{"formula": "InNaSeTe", "sg": "I2_12_12_1", "xc": "GGA-PBEsol", "mean atomic volume [Å^3/atom]": 33.2}
{"formula": "Al2Ta", "sg": "Cmcm", "xc": "r2SCAN meta-GGA", "mean atomic volume [Å^3/atom]": 16.2}
{"formula": "Cu8Ru3Ni", "sg": "P-3m1", "case": "constrained to the Co3NiCu8 lattice", "xc": "HSE06 hybrid DFT", "calculated energy band gap [eV]": 0.00}
{"formula": "CaO", "sg": "P63mc", "xc": "DFT-LDA", "wavenumber of the lowest-lying optical phonon at the Brillouin zone centre (negative if imaginary) [cm^-1]": 100.8}
{"formula": "A15 Nb3Si", "xc": "optB88-vdW", "mean atomic volume [Å^3/atom]": 16.9, "measured": "Nb3Si (Pm-3m): volume 18.79 Å³/atom (diffraction)"}
{"formula": "Al2S2IBr", "sg": "Cm", "case": "under +3.6% shear between [010] and [100]", "xc": "rev-vdW-DF2", "energy difference ΔE with respect to the unstrained lattice [meV atom⁻¹]": 0.953, "σ_shear [GPa]": 0.297}
{"formula": "GaB2N2P", "sg": "I-4m2", "xc": "optB88-vdW", "remark": "doubtful: it includes the strain energy of another functional's geometry", "E_form [eV atom⁻¹]": -0.52}
{"formula": "PbCs2Cl2At2", "sg": "I4/mmm", "case": "+1% strain applied along the [110] axis", "xc": "r2SCAN meta-GGA", "a [Å]": 5.747, "c [Å]": 19.46, "density [g/cm3]": 4.982, "mean nearest-neighbor separation [Å]": 3.250, "shortest At nearest-neighbour distance [Å]": 3.288, "longest At bond length in the first coordination shell [Å]": 3.288}
{"formula": "IrTiAs", "sg": "F-43m", "case": "constrained to the TiCoAs lattice", "xc": "OFR2", "calculated energy band gap [eV]": 1.14}
{"formula": "PbNa2GeSe4", "sg": "Cm", "case": "(010) biaxial strain, ε = +0.75%", "xc": "GGA-PBEsol", "wavenumber of the lowest-lying optical phonon at the Brillouin zone centre (negative if imaginary) [cm^-1]": 30.68}
{"formula": "full-Heusler SnRu2Zr", "case": "(001) biaxial strain, ε = +1%", "xc": "GGA-PBEsol", "DOS near E_F (about ±0.2 eV) [states/eV per atom]": 0.106, "energy difference ΔE with respect to the unstrained lattice [meV atom⁻¹]": 3.923, "average of the two in-plane principal stresses (tension taken as positive) [GPa]": 3.806}
{"formula": "PtNbSi", "sg": "P6_3mc", "xc": "PBEsol+DMFT", "largest paramagnetic-state d-shell local moment at long times [μB]": 0.221, "largest unscreened (instantaneous) d-shell local moment [μB]": 1.746, "ratio of the quasiparticle effective mass to the band mass": 1.158}
{"formula": "PbLu2I2", "sg": "R-3m", "case": "-2.25% biaxial strain in (0001), no Poisson relaxation", "xc": "optB88-vdW", "DOS near E_F (about ±0.2 eV) [states/eV per atom]": 0.227, "energy difference ΔE with respect to the unstrained lattice [meV atom⁻¹]": 8.278, "average of the two in-plane principal stresses (tension taken as positive) [GPa]": -1.584}
{"formula": "In4SrBa2O9", "sg": "R32", "xc": "GGA-PBEsol", "E_form [eV atom⁻¹]": -2.03}
{"formula": "PtPdLa4Si6", "sg": "C2", "xc": "OFR2", "E_form [eV atom⁻¹]": -0.98}
{"formula": "InAg", "sg": "P4/nmm", "xc": "GGA-PBEsol", "DOS near E_F (about ±0.2 eV) [states/eV per atom]": 0.402, "isotropically averaged Drude plasma energy [eV]": 9.214, "intraband plasma energy for polarisation parallel to the basal plane [eV]": 9.640, "ħω_p,c [eV]": 8.296, "direction-averaged ρλ [10⁻¹⁶ Ω m²]": 7.780, "ρ_0λ within the basal plane [10⁻¹⁶ Ω m²]": 7.086}
{"formula": "chalcopyrite ZnGeP2", "sg": "I-42d", "case": "-1.5% biaxial strain in the (001) plane", "xc": "HSE06 hybrid DFT", "calculated minimum direct band gap [eV]": 2.175, "measured": "unstrained ZnGeP2 (chalcopyrite, I-42d): smallest direct gap 2.37 eV (300 K, A transition, pseudodirect material)"}
{"formula": "GaIn3S6", "sg": "R3", "xc": "r2SCAN meta-GGA", "wavenumber of the lowest-lying optical phonon at the Brillouin zone centre (negative if imaginary) [cm^-1]": 65.92}
{"formula": "MoRbTeO6", "sg": "P312", "xc": "r2SCAN meta-GGA", "mean atomic volume [Å^3/atom]": 16.9}
{"formula": "Zn3Au4Hf", "sg": "P4/mmm", "xc": "HSE06 hybrid DFT", "remark": "doubtful: it includes the strain energy of another functional's geometry", "E_form [eV atom⁻¹]": -0.31}
{"formula": "Al5Ag3", "sg": "P-6m2", "xc": "HSE06 hybrid DFT", "wavenumber of the lowest-lying optical phonon at the Brillouin zone centre (negative if imaginary) [cm^-1]": 31.65}
{"formula": "PdNiRh4La2B2", "sg": "I4/mmm", "case": "-3% strain applied along the [001] axis", "xc": "optB86b-vdW", "DOS near E_F (about ±0.2 eV) [states/eV per atom]": 0.147}
{"formula": "AgIrLa2", "sg": "P2_1/m", "xc": "r2SCAN meta-GGA", "E_form [eV atom⁻¹]": -0.62}
{"formula": "PdSi2", "sg": "I4/mcm", "xc": "DFT-LDA", "mean atomic volume [Å^3/atom]": 14.5}